Calculated properties

Q: What does rev-vdW-DF2 give for 3R-MoSSe (ε_[11-20] = +1%, uniaxial)?
A: The volume is 19.5 Å³/atom.

Q: What does HSE06@PBE give for PbCdTe2 (P3m1)?
A: The calculated smallest direct gap is 1.925 eV.

Q: What does DFT (LDA) give for GePt3S4 (Pmmm) (on the lattice of SnPt3S4)?
A: The mean distance to the nearest neighbour is 2.344 Å and the mean distance from the Ge site to its 4 nearest neighbours is 2.558 Å.

Task: estimate the DFT-r2SCAN result for hexagonal LaY (P-6m2, #187) (at p = 4 GPa).
Answer: density of states within about 0.2 eV of the Fermi level 1.468 states/eV per atom

Q: What does MACE-MPA-0 (machine-learned potential) give for monoclinic Ti2NbAl9 (C2/m, #12) (remark: without LO-TO splitting)?
A: The top optical phonon is 367 cm-1.

Task: estimate the GLLB-SC result for trigonal Cd4Zn2SeS5 (P3m1, #156).
Answer: hole mass (harmonic mean over directions) 0.461 m_e

Task: estimate the PET-MAD-S 1.6 (machine-learned potential) result for B8N7P (Pm).
Answer: energy of formation -0.97 eV/atom

Q: What does GW (G₀W₀@PBE) give for InAlP2 (P-4m2) (-0.5% uniaxial strain along [001])?
A: The calculated smallest direct gap is 2.434 eV.
As measured, Al0.5In0.5P (alloy, F-43m) has a smallest direct gap of 2.61 eV (film, 6e+17 carriers per cm³, p-type cladding layer in laser structure, photoreflectance).

Q: What does DFT-PBEsol give for monoclinic LiFeS2O8 (C2/m, #12) (at p = 4 GPa)?
A: The lattice constant a is 7.719 Å, the lattice constant b is 5.168 Å, the lattice constant c is 6.200 Å, the density is 3.423 g/cm³, the mean distance to the nearest neighbour is 1.552 Å and the shortest distance from S to its first shell of neighbours is 1.435 Å.

Task: estimate the PBE+U result for Ca3PtCrO6 (C2/c).
Answer: net moment 0.36 μB/atom

Task: estimate the SevenNet-0 (machine-learned potential) result for rhombohedral Li2HfWO6 (R3, #146) (ε_[0001] = -3%, uniaxial).
Answer: energy relative to the unstrained cell 5.125 meV/atom and uniaxial stress, positive in tension -4.869 GPa

Q: What does optB88-vdW give for wurtzite BAs (P63mc)?
A: The calculated smallest direct gap is 2.275 eV.
When BAs (zinc blende, F-43m) is measured, the smallest direct gap is 4.12 eV (300 K, spectroscopic ellipsometry).

Task: estimate the PET-MAD-S 1.6 (machine-learned potential) result for hexagonal MoRh9 (P-6m2, #187) (remark: without LO-TO splitting).
Answer: top optical phonon 245 cm-1

Q: What does BLYP give for NbSiO4 (P2)?
A: The energy of formation is -2.56 eV/atom.

Q: What does PET-MAD-S 1.6 (machine-learned potential) give for hexagonal WSi2 (P6222) (+1% biaxial strain in the (11-20) plane)?
A: The energy relative to the unstrained cell is 3.565 meV/atom and the mean in-plane stress, positive in tension is 4.400 GPa.

Q: What does rev-vdW-DF2 give for trigonal Ag5Cu2Sn5 (P3m1, #156)?
A: The energy of formation is 0.15 eV/atom.

Task: estimate the DFT (LDA) result for tetragonal KCuTiN2 (P-4m2, #115) (under biaxial strain of +0.5% in the (001) plane).
Answer: volume 15.0 Å³/atom

Q: What does HSE06@PBE give for hexagonal BN (P-6m2, #187) (under biaxial strain of -2.4% in the (0001) plane)?
A: The calculated band gap is 5.82 eV.
In experiments on unstrained BN (P-6m2), the optical gap is 6.04 eV (deep-UV cryogenic micro-photoluminescence of the exciton).

Task: estimate the DFT-HSE06 result for monoclinic MnPSe3 (C2/m, #12) (cell parameters taken from MnPS3).
Answer: net moment 0.00 μB/atom

Q: What does rSCAN give for cubic Ca2ZrSnO6 (Fm-3m, #225)?
A: The volume is 13.4 Å³/atom.

Q: What does DFT-PBEsol give for orthorhombic ordered Zr0.5Ti0.5O2 (Pmn2_1, #31) (under biaxial strain of -2% in the (001) plane)?
A: The volume is 18.4 Å³/atom.

Task: estimate the PW91 result for bcc Fe (Im-3m, #229).
Answer: density of states within about 0.2 eV of the Fermi level 0.940 states/eV per atom, mean Fermi velocity 4.229 10⁵ m/s, spin polarisation near the Fermi level 44.08 % and largest spin moment on one atom 2.131 μB
Experiment gives Fe (Im-3m) an ordered moment of 2.18 μB (for Fe, spin moment, 3d plus 4s, neutron diffraction).

Q: What does DFT-PBEsol give for tetragonal NaMnAs (P4/nmm, #129) (under biaxial strain of +2.4% in the (110) plane) (remark: doubtful: the gap is so narrow that the bands may be inverted)?
A: The hole mass (harmonic mean over directions) is 0.353 m_e.

Task: estimate the PET-OMat-S (machine-learned potential) result for rhombohedral Y3Pt4 (R-3, #148).
Answer: energy of formation -1.21 eV/atom

Q: What does DFT-PBEsol give for rhombohedral ordered GeS0.5Te0.5 (R3m, #160) (+1.5% (10-10) biaxial strain, out-of-plane dimension fixed)?
A: The mean distance to the nearest neighbour is 2.692 Å, the shortest distance from Ge to its first shell of neighbours is 2.581 Å and the longest distance from Ge to its first shell of neighbours is 2.926 Å.

Task: estimate the DFT-PBE result for tetragonal Ta5Ni4P4 (I4/m, #87).
Answer: lattice constant a 9.949 Å and lattice constant c 3.525 Å

Task: estimate the DFT-PBE result for Si3GeO8 (Cmmm).
Answer: calculated smallest direct gap 3.550 eV

Task: estimate the DFT-PBEsol result for monoclinic LaNbO4 (+3% (001) biaxial strain, out-of-plane dimension fixed).
Answer: energy relative to the unstrained cell 16.51 meV/atom and mean in-plane stress, positive in tension 6.193 GPa

Q: What does DFT (LDA) give for rocksalt AgCl (uniaxial ε_[001] = +3%, ε⊥ = 0)?
A: The energy relative to the unstrained cell is 4.647 meV/atom and the uniaxial stress, positive in tension is 2.379 GPa.

Task: estimate the DFT-PBEsol result for VO2(B) (C2/m) (-2% uniaxial strain along [100]).
Answer: longest distance from O to its first shell of neighbours 2.283 Å and mean transverse strain 0.629 %

Q: What does r2SCAN+D3(BJ) give for Sb2CO5 (Imm2)?
A: The calculated band gap is 1.28 eV.

Q: What does DFT (LDA) give for wurtzite AlP (under biaxial strain of -3.6% in the (11-20) plane) (remark: without LO-TO splitting)?
A: The top optical phonon is 460 cm-1.